Computed values

A two-dimensional crystal of GeSnSe4 (+2.4% biaxial strain in its plane) was studied in DFT (LDA), where its calculated electronic band gap equals 0.29 eV.
W3MoS8 (P-6m2) was studied in PBE+D3(BJ), where its calculated electronic band gap equals 0.84 eV. Experimentally, Mo0.25W0.75S2 (alloy, P63/mmc) has a band gap of 2.27 eV (1 layer, 300 K, scanning tunnelling spectroscopy).
α-GeTe (R3m) was studied in PBE0, where its calculated electronic band gap equals 1.23 eV. Experiment gives it an optical gap of 0.8 eV (crystalline, approximate absorption edge, probably Burstein-shifted above the true gap).
Within DFT (LDA), LiCo2Sn (Fm-3m) is found to have a calculated electronic band gap of 0.00 eV.
Within WC, anti-K2NiF4-type Ba4Sb2O is found to have a calculated electronic band gap of 0.62 eV.
In3GaO6 (R3) (-2.4% biaxial strain in the (0001) plane, other dimensions held) was studied in hybrid DFT (HSE06), where its calculated electronic band gap equals 3.46 eV.
Within DFT-PBE, frankdicksonite (BaF2) (+1.6% uniaxial strain along [111]) is found to have a calculated electronic band gap of 6.74 eV. Measurements on unstrained BaF2 (fluorite, Fm-3m) find a band gap of 10.59 eV (low temperature).
Within DFT (LDA), ReVS3Te (Pmn2_1) is found to have a calculated electronic band gap of 0.20 eV.
MoRu (P-6m2) (-2% uniaxial strain along [11-20]) was studied in DFT (LDA), where its calculated electronic band gap equals 0.00 eV. Experiment gives unstrained Mo0.5Ru0.5 (alloy) a band gap of 0 eV (a metal, no gap).
ZrCoP (F-43m) was studied in HSEsol, where its calculated electronic band gap equals 1.95 eV.
Within DFT (LDA), Pb4Sn3Se7 (R-3m) (+1% biaxial strain in the (0001) plane) is found to have a calculated electronic band gap of 0.00 eV.
ST12 Ge was studied in hybrid DFT (HSE06) (remark: doubtful: the step to a band edge, which was taken from another method's bands, may not hold here), where its calculated electronic band gap equals 0.76 eV.
Within vdW-DF-C09, MgZnO2 (P3m1) (+3% uniaxial strain along [0001]) is found to have a calculated electronic band gap of 1.78 eV. When Mg0.5Zn0.5O (alloy) is measured, the band gap is 4.5 eV (film, metastable solid solution).
Within DFT (LDA), half-Heusler ScPdSb is found to have a calculated electronic band gap of 0.31 eV. In experiments on ScPdSb (F-43m), the band gap is 0.23 eV.
HfZr2MoN4 (Pmm2) was studied in DFT-PBEsol, where its calculated electronic band gap equals 0.00 eV.
SnSiC2 (P-4m2) (on the lattice of GeSiC2) was studied in B3LYP, where its calculated electronic band gap equals 2.63 eV.